Computed values

Compound & Symmetry & Functional & Mean atomic volume [Å3/atom] & lab value \\
\hline
4H-SiC & - & DFT (PBE) & 11 & SiC (51-layer polytype, R3m): volume = 10.34 Å³/atom (diffraction) \\
TiSiO4 & P-3m1, No. 164 & DFT (PBE) & 21 & - \\